Calculated properties

* W$_{4}$N$_{3}$ in I4/mmm: AM05 theoretical band gap 0.00 eV
* MoWS$_{4}$ in P-6m2: PBE+D3(BJ) volume 17.3 Å³/atom
* tetragonal zirconia, -1.5% strain applied along the [110] axis: PBEsol lattice constant a 3.567 Å, lattice constant c 5.191 Å, density 6.197 g/cm³, mean distance to the nearest neighbour 2.071 Å, shortest distance from Zr to its first shell of neighbours 2.071 Å, longest distance from Zr to its first shell of neighbours 2.071 Å; vs observed: unstrained ZrO2 (tetragonal, P42/nmc): a = 5.11 Å (face-centred fluorite-type cell), density = 6.1 g/cm³ (high-temperature form)
* NbTaSeSTe$_{2}$ in P3m1: r2SCAN+D3(BJ) density of states within about 0.4 eV of the Fermi level 0.695 states/eV per atom
* NbLaBa$_{2}$O$_{6}$ in P4/mmm: PBEsol volume 16.4 Å³/atom; vs observed: NbLaBa2O6 (C2/m): volume = 15.61 Å³/atom (300 K, diffraction)
* PdTe2, sheet, +2% biaxial strain in its plane: optB88-vdW ionization energy 5.32 eV
* BaH2 in Pnma: TPSS (remark: doubtful: it includes the strain energy of another functional's geometry) energy relative to the P63/mmc structure -10.37 meV/atom
* Al$_{2}$BiLaO$_{6}$ in R32: PBE theoretical band gap 2.64 eV
* W$_{3}$NbSe$_{8}$ in Pmm2, +3.6% [100] uniaxial strain, lateral dimensions fixed: PBE+D3(BJ) density of states within about 0.4 eV of the Fermi level 0.259 states/eV per atom, energy relative to the unstrained cell 13.65 meV/atom, uniaxial stress, positive in tension 5.871 GPa
* Al2B6Cu in R-3m: r2SCAN formation energy 0.05 eV/atom
* chromium tantalate in Cmmm, in the unit cell of CrVO$_{4}$: PBE density of states within about 0.2 eV of the Fermi level 0.191 states/eV per atom, spin polarisation near the Fermi level 70.40 %, largest spin moment on one atom 2.626 μB
* VCsI$_{3}$ in P6$_{3}$/mmc, FM state: PBEsol volume 37.4 Å³/atom; vs observed: VCsI3 (P63/mmc): volume = 38.72 Å³/atom (diffraction)
* HfRu2Si2Sr in P4mm: MACE-MPA-0 (machine-learned potential) formation energy -0.55 eV/atom
* α-sodium disulfide, (0001) biaxial strain, ε = +1.6%: PBE lattice constant a 7.794 Å, lattice constant c 5.356 Å, density 1.947 g/cm³, mean distance to the nearest neighbour 2.541 Å, shortest distance from Na to its first shell of neighbours 2.894 Å, longest distance from Na to its first shell of neighbours 2.983 Å; vs observed: unstrained NaS (α, Na2O2 type, P-62m): a = 7.629, c = 5.394 Å (X-ray diffraction), density = 2.01 g/cm³
* GeSi2O6 in C2: PBE volume 13.6 Å³/atom
* Pb$_{2}$SbBr in P4/mmm, in the unit cell of Pb$_{2}$SbCl: AM05+SOC density of states within about 0.2 eV of the Fermi level 0.268 states/eV per atom
* BiGeSbTe4 in I-4m2: PBEsol lattice constant a 6.077 Å, lattice constant c 12.04 Å, density 6.826 g/cm³, mean distance to the nearest neighbour 2.984 Å
* TiCuLa$_{2}$S$_{6}$ in Fm-3m: PBEsol density of states within about 0.2 eV of the Fermi level 0.292 states/eV per atom
* AuLiClI in Pmm2: PBEsol hole mass (harmonic mean over directions) 0.495 m_e
* Cd$_{4}$MgO$_{5}$ in Cm: PET-OMAD-S+D3(BJ) (machine-learned potential) volume 14.9 Å³/atom
* TaNaN$_{2}$ in R-3m, (0001) biaxial strain, ε = +1.5%: PBEsol (remark: without LO-TO splitting) highest zone-center phonon frequency 648 cm-1
* cesium hexafluorogermanate in Fm-3m: PBE+D3 theoretical smallest direct gap 5.911 eV
* IrTi$_{3}$Si$_{4}$ in Pm: PBEsol density of states within about 0.2 eV of the Fermi level 0.563 states/eV per atom
* Ru$_{2}$Ca$_{2}$N$_{3}$F$_{3}$ in Fmm2: PBE formation energy -1.27 eV/atom
* beta-Ge3N4 in P63/m, +1% biaxial strain in the (0001) plane, other dimensions held: PBE mean in-plane stress, positive in tension 4.189 GPa
* AlGa$_{5}$N$_{6}$ in P31m, under biaxial strain of +4.5% in the (0001) plane, other dimensions fixed: GFN1-xTB (tight binding) energy relative to the unstrained cell 34.38 meV/atom, mean in-plane stress, positive in tension 8.604 GPa
* gallium niobate in Cmmm: PBEsol bulk modulus 201 GPa
* ZnNiSc in Cmcm: PBEsol (remark: without LO-TO splitting) highest zone-center phonon frequency 249 cm-1
* lithium metagermanate in Cmc2$_{1}$: PBE+D3 theoretical smallest direct gap 3.902 eV; vs observed: optical gap = 6.0 eV
* bcc iron in Im-3m, +2.4% strain applied along the [001] axis: EAM (force field) volume 11.7 Å³/atom; vs observed: unstrained Fe (Im-3m): volume = 11.70 Å³/atom (8 K, diffraction)
* CrVLi$_{2}$O$_{4}$ in C2/m: HSE06 largest spin moment on one atom 2.825 μB
* In2O in Pn-3m: PBEsol density of states within about 0.2 eV of the Fermi level 0.509 states/eV per atom, elastic constant C44 -8.54 GPa